First-principles data

At the PBE+D3(BJ) level, a two-dimensional crystal of monoclinic Hf2TiS6 in No. 12 (1 layer) shows a formation energy of -1.49 eV/atom.

At the r2SCAN level, monoclinic Tl3AsSe2S in No. 8 shows a formation energy of -0.39 eV/atom.

According to PBE, tetragonal SrPb2Ti3O9 in No. 99 has a formation energy of -2.60 eV/atom.

According to LDA, orthorhombic Ta2NbSi6 in No. 21 (remark: doubtful: it includes the strain energy of another functional's geometry) has a formation energy of -0.59 eV/atom.

According to MS2, tetragonal HfZrGe2O8 in No. 119 (remark: doubtful: it includes the strain energy of another functional's geometry) has a formation energy of -2.61 eV/atom.

At the PET-OMat-S+D3(BJ) (machine-learned potential) level, Sr2H3I in P-3m1 shows a formation energy of -1.03 eV/atom.

According to LDA, InGa2Al3N6 in P31m has a formation energy of -1.16 eV/atom.

At the PBEsol level, monoclinic ScGaAl2O6 in No. 6 shows a formation energy of -2.88 eV/atom.

According to PET-OMat-S+D3(BJ) (machine-learned potential), a two-dimensional crystal of hexagonal ordered In0.5Ga0.5S in No. 186 (1 layer) has a formation energy of -0.57 eV/atom.

According to PBE, cubic AgTe3 in No. 229 has a formation energy of -0.02 eV/atom.

At the PBE+D3(BJ) level, monoclinic In5GaSe6 in No. 8 shows a formation energy of -0.48 eV/atom.

At the PBE level, orthorhombic Au2InSn in No. 31 (remark: doubtful: it includes the strain energy of another functional's geometry) shows a formation energy of -0.10 eV/atom.

According to PET-OMAD-S (machine-learned potential), trigonal NbNBr in No. 156 (remark: doubtful: it includes the strain energy of another functional's geometry) has a formation energy of -0.79 eV/atom.

According to LDA, tetragonal SrFe2As2 in No. 139 (remark: doubtful: it includes the strain energy of another functional's geometry) has a formation energy of -0.64 eV/atom.

At the SevenNet-0 (machine-learned potential) level, trigonal ordered Hg0.5Zn0.5S in No. 156 shows a formation energy of -0.43 eV/atom.

According to PBE, trigonal Ba3SrMn4O12 in No. 164 (remark: not the ground state) has a formation energy of -2.26 eV/atom.

At the PET-OMAD-S+D3(BJ) (machine-learned potential) level, orthorhombic Mg2Zn2SeTe3 in No. 25 shows a formation energy of -0.59 eV/atom.

As measured, MnCo2Si (Fm-3m) has a formation enthalpy of -169.6 kJ/mol (powder, 298 K, high-temperature direct synthesis calorimetry). At the PBEsol level, Heusler MnCo2Si shows a formation energy of -0.46 eV/atom.

Experimentally, SnO2 (tetragonal, P42/mnm) has a formation enthalpy of -580.7 kJ/mol (298 K). At the PBE level, tetragonal SnO2 in No. 82 shows a formation energy of -1.30 eV/atom.

At the PET-OMat-S (machine-learned potential) level, orthorhombic NbIrSi in No. 62 shows a formation energy of -0.85 eV/atom.

At the PBEsol level, SnGe2N4 in P21/m shows a formation energy of 0.01 eV/atom.

At the PBE+D3 level, hexagonal Li3P in P63/mmc (remark: doubtful: it includes the strain energy of another functional's geometry) shows a formation energy of -0.78 eV/atom.

At the r2SCAN level, rhombohedral CdSnSb2 in No. 160 (remark: doubtful: it includes the strain energy of another functional's geometry) shows a formation energy of -0.03 eV/atom.

At the RPBE level, orthorhombic Hf2SiGeO8 in No. 71 (remark: doubtful: it includes the strain energy of another functional's geometry) shows a formation energy of -2.43 eV/atom.

According to PBE+D4, rhombohedral Mg4Zn3CdTe8 in No. 160 has a formation energy of -0.65 eV/atom.

Experimentally, TeO2 (P41212) has a formation enthalpy of -78 kcal/mol, or -1.13 eV/atom (298 K). At the WC level, γ-TeO2 (remark: doubtful: it includes the strain energy of another functional's geometry) shows a formation energy of -1.07 eV/atom.

According to r²SCAN+D3(BJ), monoclinic In2AlP3 in No. 9 (remark: doubtful: it includes the strain energy of another functional's geometry) has a formation energy of -0.47 eV/atom.

At the r²SCAN+D3(BJ) level, rhombohedral InSbSeTe2 in No. 160 shows a formation energy of -0.33 eV/atom.

As measured, SiC (P63mc) has a formation enthalpy of -66.6 kJ/mol (4H). At the PW91 level, 4H-SiC (remark: doubtful: it includes the strain energy of another functional's geometry) shows a formation energy of -0.28 eV/atom.

In the lab, MgF2 (P42/mnm) shows a formation enthalpy of -1124 kJ/mol, or -3.883 eV/atom (rutile). According to PBEsol, sellaite (MgF2) (remark: doubtful: it includes the strain energy of another functional's geometry) has a formation energy of -3.54 eV/atom.

According to PBE, monoclinic Ga2AlInO6 in No. 8 has a formation energy of -2.01 eV/atom.

According to PET-OMAD-S+D3(BJ) (machine-learned potential), orthorhombic Ga2Al3P2As3 in No. 44 has a formation energy of -0.37 eV/atom.